GGA-PBE run on ordered Sc0.25Ga0.75N (space group Pm-3m, no. 221) finished: volume per atom = 10.3 Å³ per atom
GGA-PBEsol run on Os3LuB2 (space group P6/mmm, no. 191) finished: volume per atom = 13.0 Å³ per atom; vs lab value: volume 13.16 Å³/atom (diffraction)
MACE-MPA-0 (machine-learned potential) run on NiCoSi4 (space group I4_1/amd, no. 141), -1.6% uniaxial strain parallel to [110] finished: volume per atom = 13.1 Å³ per atom
MACE-MPA-0 (machine-learned potential) run on ordered Ge0.8125Si0.1875 (space group Cm, no. 8) finished: volume per atom = 22.9 Å³ per atom
GGA-PBE run on CrWNb2N2 (space group P4mm, no. 99) finished: volume per atom = 11.9 Å³ per atom
LDA run on MnCd2O4 (space group Fmmm, no. 69), at 5 GPa finished: volume per atom = 10.7 Å³ per atom
r²SCAN run on PtCuAl4 (space group P4/mmm) finished: volume per atom = 16.8 Å³ per atom
GGA-PBEsol run on cubic SrZrO3 (space group Pm-3m), at 2.5 GPa finished: volume per atom = 13.9 Å³ per atom; vs lab value: SrZrO3 (Pnma) at ambient pressure: volume 13.79 Å³/atom (diffraction)
PW91 run on Sn3Zn2HgP6 (space group P-4m2, no. 115), -1% isotropic strain within the (110) plane finished: volume per atom = 24.4 Å³ per atom
SevenNet-0 (machine-learned potential) run on ordered Zr0.5Ti0.5Si2 (space group Pmmn, no. 59), +1% isotropic strain within the (010) plane finished: volume per atom = 15.9 Å³ per atom
PET-OMat-S (machine-learned potential) run on Ni8CoRu3 (space group Pmmm, no. 47) finished: volume per atom = 11.7 Å³ per atom
LDA run on ordered Nb0.5Ta0.5Co3 (space group P4/mmm, no. 123) finished: volume per atom = 11.3 Å³ per atom
GGA-PBE run on Sc2Se3 (space group Pnma), +2% biaxial strain in the (100) plane finished: volume per atom = 21.9 Å³ per atom
GFN1-xTB (tight binding) run on Mo3TaS8 (space group Imm2, no. 44), -2.25% isotropic strain within the (010) plane (remark: doubtful: it relaxed to a cell whose proportions differ from the given one's by over 8%) finished: volume per atom = 16.7 Å³ per atom
LDA run on ordered Sc0.8In0.2N (space group R-3m, no. 166), +2% isotropic strain within the (0001) plane finished: volume per atom = 11.5 Å³ per atom
PET-OMat-S (machine-learned potential) run on VTi4C5 (space group R-3m, no. 166) finished: volume per atom = 9.9 Å³ per atom